First-principles data

| compound | space group | case | method | remark | result | experiment |
|---|---|---|---|---|---|---|
| Ag6BiPS6 | R3 | - | DFT-PBEsol | - | density 6.111 g/cm³; mean distance to the nearest neighbour 2.380 Å; lattice constant a 10.95 Å; lattice constant c 8.474 Å; mean distance from the Bi site to its 3 nearest neighbours 2.601 Å | - |
| Ti3Ag3Ni2 | R-3m | - | SevenNet-l3i5 (machine-learned potential) | - | bulk modulus 125 GPa | - |
| NiMgAs | F-43m | cell parameters taken from NiZnAs | DFT-PBEsol | - | density of states within about 0.2 eV of the Fermi level 0.485 states/eV per atom; mean Fermi velocity 6.195 10⁵ m/s; shear modulus (Hill average) 50.50 GPa; Young's modulus (Hill average) 134.8 GPa; elastic constant C11 202.3 GPa; elastic constant C12 102.6 GPa | - |
| SbInPAs | R3m | pressure: 1 GPa | r²SCAN+rVV10 | - | volume 29 Å³/atom | - |
| ordered Zn0.5Mg0.5Se | Cm | Cm ordered phase | PET-OMAD-S (machine-learned potential) | - | transverse speed of sound in a polycrystal 2.082 km/s; elastic Debye temperature 240.7 K | - |
| Sr2TiNbO6 | I4/m | - | DFT (r2SCAN) | - | density 5.449 g/cm³; mean distance to the nearest neighbour 2.125 Å; lattice constant a 5.611 Å; lattice constant c 7.976 Å; mean distance from the Ti site to its 6 nearest neighbours 1.982 Å | - |
| AgAlTiS4 | C2 | - | HSEsol | - | calculated smallest direct gap 2.112 eV | - |
| dimanganese boride | I4/mcm | pressure: 2 GPa | PET-OMAD-S (machine-learned potential) | - | volume 8 Å³/atom | Mn2B (I4/mcm) at ambient pressure: volume 9.29 Å³/atom (diffraction) |
| ScCo2C | P6222 | uniaxial strain ε = +1.2% along [1-100] | DFT (r2SCAN) | - | volume 11 Å³/atom | - |
| RbK4CuSb2 | R-3m | - | PBEsol+D3 | - | calculated smallest direct gap 1.223 eV | - |
| Hf3Cr2C2N3 | R3m | - | SCAN+rVV10 | - | calculated band gap 0.0 eV | - |
| Pd6AuCu2Sn3 | Pmmm | -1.5% biaxial strain in the (010) plane | DFT (r2SCAN) | - | volume 16 Å³/atom | - |
| AgCu3Au3In | P-6m2 | - | SCAN | - | density of states within about 0.2 eV of the Fermi level 0.224 states/eV per atom | - |
| BaPtIrGa2 | I-4m2 | - | optB88-vdW | - | calculated band gap 0.0 eV | - |
| PtInGa | P4/nmm | - | DFT (r2SCAN) | - | density of states within about 0.2 eV of the Fermi level 0.383 states/eV per atom | - |
| MgBePbGeAs4 | C2 | cell parameters taken from MgBeSnPbAs4 | hybrid DFT (HSE06) | - | mean distance to the nearest neighbour 2.428 Å; mean distance from the Ge site to its 4 nearest neighbours 2.508 Å | - |
| CrNi2Al3 | P4/mmm | +1% biaxial strain in the (001) plane | DFT (r2SCAN) | not the ground state | strain normal to the (001) plane -1.609 % | - |
| Na2Li2RhO4 | C2/m | - | DFT (r2SCAN) | - | volume 11 Å³/atom | - |
| CoPd2Zn | P4mm | (001)-plane biaxial strain: -0.75% | DFT (LDA) | - | magnetic moment 0.4 μB/atom | - |
| Zn3SSeTe | Imm2 | uniaxial strain ε = -1.5% along [010] | DFT (r2SCAN) | - | electron effective mass 0.14 m_e | - |
| Au6In5 | C2/m | -4.5% uniaxial strain along [100] | DFT-PBEsol | - | volume 20 Å³/atom | - |
| C2H4O2SSe | Pc | pressure: 4.5 GPa | r²SCAN+rVV10+SOC | - | hole mass (harmonic mean over directions) 1.180 m_e | - |
| CdPb4Se5 | I4/mmm | - | hybrid DFT (HSE06) | - | electron effective mass 0.21 m_e | - |
| SRO327 | I4/mmm | - | MACE-MPA-0 (machine-learned potential) | - | formation energy -2.1 eV/atom | - |
| Ta5AlC2 | P-6m2 | - | PET-OMAD-S (machine-learned potential) | - | bulk modulus 202 GPa | - |
| SnPd2SbBi2 | Cm | - | DFT-PBEsol | - | bulk modulus 90 GPa | - |
| Y3Pd2Al7 | R-3m | uniaxial strain ε = +2% along [0001] | r²SCAN+rVV10 | - | density of states within about 0.4 eV of the Fermi level 0.440 states/eV per atom | - |
| Ga4NP2As | Pm | - | GFN1-xTB (tight binding) | - | elastic Debye temperature 355.4 K | - |
| HfTa2WO10 | P4 | pressure: 10 GPa | SCAN | - | median energy of the optical transitions 7.889 eV | - |
| Dy2BiO2 | I4/mmm | at 10 GPa | DFT-PBEsol | - | density of states within about 0.2 eV of the Fermi level 2.692 states/eV per atom; spin polarisation near the Fermi level -95.52 %; largest spin moment on one atom 4.769 μB | - |
| BaCdBiH | P4/nmm | - | DFT-PBEsol | - | transverse speed of sound in a polycrystal 1.538 km/s; elastic Debye temperature 174.5 K | - |
| SiSTe | P2/m | - | DFT (r2SCAN) | - | density of states within about 0.2 eV of the Fermi level 0.146 states/eV per atom | - |